[vdW-DF3-opt2] tetragonal Au2 Hf1 (I4/mmm): lattice constant a = 3.545 Å, cell length c = 8.716 Å; vs measured: a = 3.527, c = 8.663 Å (MoSi2 type)
[r²SCAN0] Cu3CdTi4O12 (Im-3): lattice constant a = 7.338 Å; vs measured: a = 7.39 Å (diffraction)
[r²SCAN-L] Cs2AgF4 (Cmce): lattice constant a = 14.328 Å, b = 6.462 Å, cell length c = 6.461 Å
[r²SCAN+rVV10] TiCl4 (P21/c): lattice constant a = 9.558 Å, b = 6.406 Å, cell length c = 9.577 Å, β angle = 102.05 degrees
[GGA-PBEsol] hexagonal Pb3 Sc5 (P6₃/mcm): lattice constant a = 8.446 Å, cell length c = 6.103 Å; vs measured: a = 8.467, c = 6.158 Å (diffraction)
[HSEsol] β-manganese sulfide: lattice constant a = 5.551 Å; vs measured: a = 5.61 Å (β (red), zinc blende)
[HSE06+D3] NbS2Cl2 (C2/m): lattice constant a = 6.168 Å, b = 10.979 Å, cell length c = 6.522 Å, β angle = 111.11 degrees; vs measured: a = 6.278, b = 11.091, c = 6.693 Å (crystal structure determination, on the paper's own axes)
[SCAN] monoclinic Ba2 O8 V2 Zn1 (P2₁/c): lattice constant a = 7.921 Å, b = 16.139 Å, cell length c = 6.141 Å, β angle = 90.47 degrees
[LAK] monoclinic MoO2 (P21/c): lattice constant a = 5.610 Å, b = 4.894 Å, cell length c = 5.693 Å, β angle = 119.27 degrees; vs measured: a = 5.618, b = 4.867, c = 5.637 Å (monoclinic, powder XRD, on the paper's own axes)
[B3LYP] chalcopyrite lithium gallium telluride: lattice constant a = 6.440 Å, cell length c = 12.118 Å; vs measured: a = 6.338, c = 11.701 Å (chalcopyrite, 300 K, powder XRD)
[GGA-PBEsol] zircon-type holmium phosphate: lattice constant a = 6.857 Å, cell length c = 5.975 Å; vs measured: a = 6.882, c = 6.025 Å (tetragonal)
[HSE06 hybrid DFT] zinc-blende GaAs (F-43m): lattice constant a = 5.683 Å; vs measured: a = 5.654 Å (zinc blende, 300 K)
[LAK] cubic cesium hexabromostannate: lattice constant a = 10.927 Å; vs measured: a = 10.79 Å (J1_1 (K2PtCl6 type), diffraction)
[HSE06 hybrid DFT] cubic bismuth orthosilicate (I-43d): lattice constant a = 10.359 Å; vs measured: a = 10.27 Å (eulytite)
[OFR2] mohite (dicopper tin trisulfide): lattice constant a = 6.611 Å, b = 11.450 Å, cell length c = 6.638 Å, β angle = 109.65 degrees; vs measured: a = 6.653, b = 11.537, c = 6.665 Å (single crystal, single-crystal X-ray diffraction, on the paper's own axes)
[HSE06 hybrid DFT] defect chalcopyrite cadmium thiogallate: lattice constant a = 5.608 Å, cell length c = 10.284 Å; vs measured: a = 5.577, c = 10.08 Å (thiogallate)
[rVV10] orthorhombic lanthanum nickel carbide (Amm2): lattice constant a = 4.026 Å, b = 4.586 Å, cell length c = 6.216 Å; vs measured: a = 3.956, b = 4.563, c = 6.204 Å (on the paper's own axes)
[GGA-PBE] monoclinic K1 Sb1 (P2₁/c): lattice constant a = 7.291 Å, b = 7.086 Å, cell length c = 13.570 Å, β angle = 114.97 degrees; vs measured: a = 7.156, b = 6.917, c = 13.355 Å (diffraction, on the paper's own axes)
[r²SCAN+D3] hcp Zn (P63/mmc): lattice constant a = 2.610 Å, cell length c = 4.721 Å; vs measured: a = 2.665, c = 4.947 Å (hcp, 298 K)
[B3LYP] orthorhombic In1 Na1 O6 Te2 (Pbca): lattice constant a = 8.517 Å, b = 13.887 Å, cell length c = 10.737 Å; vs measured: a = 8.265, b = 13.568, c = 10.673 Å (298 K, diffraction, on the paper's own axes)
[rev-vdW-DF2] CdI2-type magnesium iodide (P-3m1): lattice constant a = 4.163 Å, cell length c = 6.849 Å; vs measured: a = 4.14 Å (CdI2 type)
[revPBE+D3] eitelite Na₂Mg(CO₃)₂: lattice constant a = 4.972 Å, cell length c = 16.365 Å; vs measured: a = 4.96, c = 16.53 Å
[optB88-vdW] cementite (iron carbide): lattice constant a = 5.015 Å, b = 6.716 Å, cell length c = 4.477 Å; vs measured: a = 5.084, b = 6.742, c = 4.514 Å (120 K, diffraction, on the paper's own axes)
[PBE0] monoclinic K1 S4 Si1 Yb1 (P2₁): lattice constant a = 6.369 Å, b = 6.590 Å, cell length c = 8.639 Å, β angle = 107.12 degrees; vs measured: a = 6.316, b = 6.557, c = 8.571 Å (single crystal, 298 K, single-crystal X-ray diffraction, on the paper's own axes)
[r2SCAN meta-GGA] cubic Ga4 Mn1 (Im-3m): lattice constant a = 5.569 Å; vs measured: a = 5.596 Å (cubic PtHg4 type, 300 K, powder X-ray diffraction)
[DFT-LDA] Nd3Ni13B2 (P6/mmm): lattice constant a = 4.905 Å, cell length c = 10.680 Å; vs measured: a = 5.023 Å (298 K)
[OFR2] NaCl-type holmium nitride: lattice constant a = 4.832 Å; vs measured: a = 4.87 Å
[RPBE] Ba2YGaTe5 (Cmc21): lattice constant a = 4.549 Å, b = 21.098 Å, cell length c = 14.466 Å; vs measured: a = 4.441, b = 20.035, c = 14.053 Å (153 K, diffraction, on the paper's own axes)
[vdW-DF3-opt2] tephroite (manganese orthosilicate): lattice constant a = 10.488 Å, b = 6.243 Å, cell length c = 4.903 Å; vs measured: a = 10.599, b = 6.253, c = 4.901 Å (neutron powder diffraction, on the paper's own axes)
[RPBE] tetragonal barium peroxide: lattice constant a = 3.877 Å, cell length c = 7.133 Å; vs measured: a = 3.806, c = 6.841 Å (C11)
[SCAN] orthorhombic Ba2 In1 Se5 Sm1 (Cmc2₁): lattice constant a = 4.313 Å, b = 19.075 Å, cell length c = 13.412 Å; vs measured: a = 4.287, b = 18.805, c = 13.25 Å (153 K, diffraction, on the paper's own axes)
[HSE06 hybrid DFT] antifluorite sodium sulfide (Fm-3m): lattice constant a = 6.520 Å; vs measured: a = 6.53 Å (fluorite, X-ray diffraction)